Simulation summary

Zr3HfSTe7 [No. 156] by r²SCAN → density of states N(E) averaged over approximately EF ± 0.4 eV 0.252 states/eV per atom
Al3Cu3Ag [No. 107] by MS1 → theoretical electronic band gap 0.00 eV
Ru7V6 [No. 166], -1.5% uniaxial strain along [0001] by PET-OMat-S (machine-learned potential) → E(ε) − E(0) 1.588 meV atom⁻¹, axial stress under uniaxial loading (tensile positive) -2.380 GPa
Al3InAsSb3 [No. 160] by OFR2 → formation energy per atom -0.25 eV per atom
NiAs-type SnAu, -1.5% uniaxial strain along [0001] by LAK (remark: doubtful) → E(ε) − E(0) 1.464 meV atom⁻¹
Co2W [No. 227] by TM → magnetization M 0.46 μ_B/atom
SnAg2SrS3Se [No. 1] by MN15 → median optical excitation energy 7.722 eV
PtFe [No. 166] by MEAM (force field) → ΔE relative to P4/mmm 161.7 meV atom⁻¹
Sc2Sn [P4/nmm] by PET-MAD-S 1.6 (machine-learned potential) → C44 44.97 GPa, Voigt-Reuss-Hill Poisson ratio ν_VRH 0.238, longitudinal wave speed cL in a polycrystal 5.109 km/s, polycrystalline shear wave velocity 2.996 km/s, θD^el 342.4 K
PtCoAl [C2/m] by GGA-PBEsol → mass density 12.05 g/cc, avg. NN distance rNN 2.548 angstrom, unit-cell edge length a 8.025 angstrom, unit-cell parameter b 3.834 angstrom, c lattice constant 5.157 angstrom, angle β between the conventional lattice vectors a and c 102.7 degrees
Co2ZrSiGe [No. 107] by GGA-PBEsol → theoretical electronic band gap 0.00 eV
L12 GaFe3 [No. 221], -1.5% uniaxial strain along [111] by WC → magnetization M 1.66 μ_B/atom
ScTe [P63/mmc], +0.75% biaxial strain in the (10-10) plane by r²SCAN → c lattice constant 13.85 angstrom, mass density 5.599 g/cc, avg. NN distance rNN 2.922 angstrom, shortest Te–X distance (X in the first shell) 2.902 angstrom, maximum distance from Te to its first-shell neighbors 2.993 angstrom, perpendicular strain ε⊥ along the (10-10) normal -0.750 % [measured: unstrained ScTe (P63/mmc): a = 4.097, c = 13.602 Å (293 K, diffraction); unstrained ScTe (hexagonal, P63/mmc): density = 5.65 g/cm³ (298 K)]
SiC2N4 [No. 224], +1.2% biaxial strain in the (111) plane by DD-PBE0 → median optical excitation energy 9.820 eV
Al2Ga3Zr3 [No. 47] by r²SCAN → density of states N(E) averaged over approximately EF ± 0.2 eV 0.452 states/eV per atom, Hill-averaged shear modulus GH 68.57 GPa, VRH Young's modulus 169.2 GPa, Voigt-Reuss-Hill Poisson ratio ν_VRH 0.234, longitudinal wave speed cL in a polycrystal 5.668 km/s, polycrystalline shear wave velocity 3.341 km/s
C2H6I5SeTa [Cmc21] by MS1 (remark: doubtful) → effective mass of electrons 1.85 mₑ